DFT results

- monoclinic Sr6Se2TeS3 [Cm]: r²SCAN volume 30.3 Å³/atom
- Y2FeC2 [C2/m]: r2SCAN+rVV10 volume 15.7 Å³/atom
- monoclinic Zr6B3N2 [C2/m]: r²SCAN volume 14.8 Å³/atom
- cubic ScHfIrPd [F-43m]: PET-OMat-S (machine-learned potential) volume 17.7 Å³/atom
- orthorhombic HfTa3Ge2 [Fmm2]: r²SCAN volume 17.2 Å³/atom
- tetragonal RuIrCu [P4/nmm]: MACE-MPA-0 (machine-learned potential) volume 13.5 Å³/atom
- triclinic Au3Sn2Sb2 [P-1]: r²SCAN volume 24.4 Å³/atom
- monoclinic ordered PbS0.5Te0.5 [C2/m]: r²SCAN volume 30.5 Å³/atom
- rhombohedral Pd3Au3Ag3InSn5 [R3]: GGA-PBEsol volume 20.0 Å³/atom
- monoclinic Cu2CdGeSTe3 [Cm]: r²SCAN volume 26.2 Å³/atom
- tetragonal Y4Zn4AlPb [P4/m]: r²SCAN volume 22.4 Å³/atom
- orthorhombic V2Zn3HgGa2 [Fmmm]: HSE06 volume 14.9 Å³/atom
- Li2O [Fm-3m]: AM05 volume 8.1 Å³/atom; vs experiment: volume = 8.18 Å³/atom (diffraction)
- monoclinic Zn3SeTe2 [Cc]: Stillinger-Weber (force field) volume 26.4 Å³/atom
- tetragonal Mg2Pt [I4/mcm]: r²SCAN volume 18.8 Å³/atom
- TiSe [P-6m2]: r²SCAN volume 17.1 Å³/atom; vs experiment: TiSe (P63/mmc): volume = 17.06 Å³/atom (diffraction)
- monoclinic AlBiO3 [C2/m]: SevenNet-0 (machine-learned potential) volume 12.5 Å³/atom
- orthorhombic ordered Sr0.5Ca0.5Cl2 [Cmmm]: SevenNet-0 (machine-learned potential) volume 31.9 Å³/atom
- rhombohedral Ga8NAs7 [R3]: GFN1-xTB (tight binding) volume 20.6 Å³/atom
- monoclinic SrFeO2Cl [C2/m]: HSE06 (remark: not the ground state) volume 18.2 Å³/atom
- hexagonal Hf3Zr3CoAlIn [P-6]: MACE-MPA-0 (machine-learned potential) volume 20.4 Å³/atom
- Ba2HgAsBi [Cmc21]: GGA-PBEsol volume 34.5 Å³/atom
- monoclinic Cd6SSe4Te [C2]: PET-MAD-S 1.6 (machine-learned potential) volume 29.2 Å³/atom
- orthorhombic Na4TlI5 [Immm]: GGA-PBEsol volume 34.7 Å³/atom